Simulation summary

B1 CaO by HSE06 → calculated least direct gap 5.73 eV, density 3.37 g/cm³, energy above competing phases -919 meV/atom; vs experimental value: smallest direct gap 7.08 eV (assigned to Γ though others put the least direct gap at X, at an unstated temperature), density 3.32 g/cm³ (lime, cubic)
WMn₃O₆ (R-3) by r2SCAN with the gap of HSE06, with independent particles → film's extinction coefficient k at 248 nm 0.66, film's refractive index n at 248 nm 2.04
Cr8O21 (P-1) by r2SCAN → largest atomic moment 2.17 μB, magnetisation 0.00 T, lead of parallel spins over the best other order -27 meV per magnetic atom
YKP₄O₁₂ (C2/c) by HSE06 → calculated band gap 7.62 eV
LaTb4S6 (Cmcm) by r2SCAN → energy of formation -2.40 eV/atom
layered perovskite Ti₃La₂K₂O₁₀ by r2SCAN → volume 13.2 Å³/atom
Al₂CoFe₄ (R-3m) by Meep, on r2SCAN → wire-grid extinction ratio at 248 nm 23.4 dB, wire-grid transmittance at 248 nm 44 %
SrPH (R3m) by HSE06+D3 → calculated band gap 1.40 eV
Nb₂ZrC₃ (P-3m1), (10-12) surface by r2SCAN → surface energy 1.60 J/m2
BeMgTe₂ (I-42d) by Boltzmann equation in the hybrid HSE06 → share of the lattice thermal conductivity that is tunnelling between modes at 300 K by the Boltzmann equation in HSE06 0.63 %, ratio of the lattice thermal conductivity in HSE06 at 300 K in the best direction to that in the worst 1.15, lattice thermal conductivity in HSE06 at 300 K in the worst direction 14.85 W/(m K), mean width of the phonons, as a share of their frequency, in HSE06 at 300 K 0.5 %, mean lattice thermal conductivity at 300 K by the Boltzmann equation in HSE06 16.31 W/(m K)
FeTi2O5 (Cmcm) by r2SCAN+U → volume 11.6 Å³/atom; vs experimental value: volume 11.62 Å³/atom (diffraction)
Sn₂Zr₆O (P4/mnc), (201) surface by PBEsol → surface energy 1.65 J/m2
AlSr₂SbO₆ (I4/m) by HSE06 → calculated least direct gap 4.29 eV, density 5.97 g/cm³, energy above competing phases -3 meV/atom
TiFeSr₃O₇ (Aea2) by r2SCAN+U → bulk modulus 143 GPa
Ti3Se4 (P63/m) by r2SCAN → energy of formation -1.37 eV/atom
Ni4Be3Si (R-3m) by r2SCAN → bulk modulus 204 GPa
Bi₃SnZnLa₂ (P-4m2) by PBEsol → volume 29.0 Å³/atom
PbLa₂O (R-3m) by HSE06 → energy of formation -1.69 eV/atom
Ni₇Li₃P₄ (C2/m) by r2SCAN → shear modulus 61 GPa, Young's modulus 161 GPa
Sc₅SbTe₄ (I4/m) by vdW-DF3-opt2 → net moment 0.00 μB/atom
RhSc₆Te₂ (P-62m) by r2SCAN → density 5.26 g/cm³, energy above competing phases 0 meV/atom, cohesive energy 4.66 eV/atom, states at Fermi level 0.91 per eV per atom
Al₂GeSe (I-42d) by G₀W₀@r2SCAN, before the exciton → calculated band gap by G0W0, before the exciton 2.10 eV
YZr4N4 (C2/m) by r2SCAN → volume 14.0 Å³/atom
Mg3CdTe4 (P-4m2) by AMSET (r2SCAN's bands fitted to HSE06's, with spin-orbit coupling) → share of polar phonons in the pure crystal's scattering of electrons at 300 K 96 %, ratio of the best axis's peak power factor with electrons at 300 K by AMSET to the worst axis's at that doping 1.1, peak power factor with electrons at 300 K by AMSET along the best axis 5.4 μW/(cm K²), conductivity with 10¹⁹ electrons per cm³ at 300 K by AMSET 386 S/cm, mobility with 10¹⁹ electrons per cm³ at 300 K by AMSET 241 cm²/(V s)